Y5Ti3N8 [R-3m], -0.8% uniaxial strain along [1-100] by HISS → calculated bandgap 0.00 eV
VSn2PtS8 [P-3m1], spins alternating (10-10) planes by r2SCAN+rVV10 → calculated bandgap 0.00 eV
wurtzite CdO, started as Cmc21 by MVS → calculated bandgap 0.44 eV; vs experiment: CdO (Fm-3m): optical gap = 2.3 eV
Nb3Si2 [P4/mbm] by r²SCAN → calculated bandgap 0.00 eV
ordered Hf0.25Zr0.75Se1.5Te0.5 [P3m1], at 4.5 GPa by r2SCAN-L → calculated bandgap 0.00 eV
Ba4N2S [Fd-3m] by r²SCAN → calculated bandgap 0.95 eV
SrCuO2 [Cmmm], on the lattice of SrAgO2 by r²SCAN → calculated bandgap 0.00 eV; vs experiment: unstrained SrCuO2 (Cmcm): band gap = 1.42 eV (single crystal, 300 K, polarized absorption)
Fe4PdPtB4 [P4/m], spins alternating (001) planes by HISS → calculated bandgap 0.00 eV
MgHg3S2Se2 [Fmm2] by revPBE0 → calculated bandgap 1.69 eV
ordered Li3Pb2Ta0.5Nb0.5N4 [C2], on the lattice of Li6Ba4TaNbN8 by HSE → calculated bandgap 1.70 eV
Ti3Ru2Mg3 [P-62m], on the lattice of Ti3Ru2In3 by GGA-PBEsol → calculated bandgap 0.00 eV
Ni2Ge [P4/nmm], -2% biaxial strain in the (001) plane by r²SCAN → calculated bandgap 0.00 eV
Ca3Nb2TiO9 [P-3m1] by PBEsol+DMFT → calculated bandgap 0.00 eV
ordered Zr0.5Ti0.5Te3 [P-1] by HISS → calculated bandgap 0.00 eV
demicheleite-(I) (BiSI) by AM05 → calculated bandgap 1.71 eV; vs experiment: band gap = 1.63 eV (band-edge photoluminescence peak at room temperature)
ordered Cd0.8Hg0.2Se0.4Te0.6 [R3m], +3.6% uniaxial strain along [11-20] by AM05 (remark: doubtful: the gap is so narrow that the bands may be crossed or inverted) → calculated bandgap 0.04 eV